Calculated properties

formula, symmetry, system, measured, method, remark, result
KTaO3(10-11), R-3, 13.6 Å thick film, -, DFT-HSE06, -, VBM depth below vacuum 6.85 eV
SnGe5Si2, I-4, -, -, SevenNet-0 (machine-learned potential), -, atomic volume 24.0 Å3/atom
SrMg2In6, Immm, "neutral vacancy on the Sr sublattice (VSr), 36-atom supercell, referenced to the pure elements", -, DFT (LDA), doubtful: it includes the strain energy of another functional's geometry, formation enthalpy 2.71 eV
Zr3GeSi, C2/m, "In on the Si site (InSi), 1 in every 6 substituted", -, DFT (LDA), doubtful: it includes the strain energy of another functional's geometry, substitution energy 2.06 eV
RaHfS3, Amm2, "neutral S self-interstitial (S_{i}), 30-atom supercell, referenced to the pure elements", -, SCAN+rVV10, doubtful: it includes the strain energy of another functional's geometry, formation enthalpy 3.52 eV
Mg2YSnN, P4/mmm, "neutral Mg-on-Sn antisite, 30-atom cell, from the pure elements", -, PET-OMat-S (machine-learned potential), -, formation enthalpy 2.02 eV
NaLuO2(10-10), R-3m, 4.8 Å thick film, -, MACE-MPA-0 (machine-learned potential), -, surface energy 1.68 J/m2
Ba2CoB2O6(100), C2/m, 12.5 Å thick film, -, HISS, not the ground state, max. atomic spin moment m_s 2.742 μ_B
CuSiO3, Pmma, "Mo on the Cu site (MoCu), 1 in every 6 substituted", -, DFT-r2SCAN, not the ground state, net μ_spin per cell 7.012 μ_B
HfZr3O, R-3m, "F on the O site (FO), 1 in every 7 substituted", -, DFT-r2SCAN, -, density of states within about 0.4 eV of the Fermi energy 0.767 states/eV per atom
HgZn4S2Te3, Cm, "(010) surface, 4.1 Å film", -, DFT-PBEsol, -, calculated band-gap energy 2.24 eV
WReSe2S2, -, nanosheet, -, TASK, -, density of states within about 0.4 eV of the Fermi energy 0.385 states/eV per atom
MgHgZn2Te4, P3m1, -, -, DFT-PBEsol, -, incompressibility 43 GPa
CaTaNO2(100), I4/mcm, 10.9 Å thick film, -, WC, -, EA 3.21 eV
In3P2As(10-10), P63mc, 7.3 Å thick film, -, DFT-PBEsol, -, surface energy 0.53 J/m2
Hf4ZrCu, P4/mmm, "Sc substituting for Zr, 1 in 4", -, DFT-r2SCAN, -, substitution energy 0.05 eV
RuRh4(001), I4/m, 3.8 Å thick film, -, DFT-HSE06, -, work function φ 5.07 eV
Cu2SnS3(010), Fdd2, 11.4 Å thick film, "Cu2SnS3 (Cc): ionisation energy = 5.18 eV (powder, photoemission yield spectroscopy)", DFT-r2SCAN, -, VBM depth below vacuum 5.01 eV
K2Li3Br5, C2/m, "(010) surface, 4.2 Å film", -, HISS, -, EA 1.74 eV
HfSeTe, Cm, "neutral Hf on the Te site (HfTe) (site 3 of 3), 27-atom supercell", -, rVV10, -, "avg. 1NN radial relaxation around the defect (+ outward, − inward) 0.124 Å; largest host-atom relaxation distance 0.184 Å"
Pd3NiSi4, Pm, "neutral vacancy on the Si sublattice (VSi) (site 3 of 4), 32-atom supercell, referenced to the pure elements", -, PET-OMAD-S (machine-learned potential), -, formation enthalpy 1.10 eV
fluorite CaF2, -, "Zn on the Ca site (ZnCa), 1 in every 8 substituted", -, DFT-HSE06, -, substitution energy 5.31 eV
SrLaAgIn, F-43m, "(110) surface, 5.5 Å film", -, DFT-r2SCAN, -, nearest-neighbor distance averaged over all atoms 3.120 Å; z_max − z_min of the slab's atomic positions 3.820 Å; minimum interatomic distance 3.047 Å
Ca2MgAu, P4/mmm, "neutral vacancy on the Mg sublattice (VMg), 32-atom supercell", -, DFT-PBEsol, -, density of states within about 0.4 eV of the Fermi energy 0.700 states/eV per atom